DFT results

| crystal | symmetry | case | theory | remark | result | experiment |
|---|---|---|---|---|---|---|
| α-Zr | P63/mmc | at 2 GPa | GGA-PBEsol | without LO-TO splitting | top zone-centre optical mode 171 cm⁻¹ | - |
| TiHfC2 | P4/mmm | - | PET-OMat-S (machine-learned potential) | - | formation energy per atom -0.87 eV atom⁻¹ | - |
| RhCuAl2 | P4/mmm | - | GGA-PBEsol | without LO-TO splitting | top zone-centre optical mode 372 cm⁻¹ | - |
| rock-salt SrS | - | -1.2% uniaxial strain parallel to [111] | PET-MAD-S 1.6+D3(BJ) (machine-learned potential) | - | average volume per atom 27.1 A^3/atom | unstrained SrS (Fm-3m): volume 27.14 Å³/atom (diffraction) |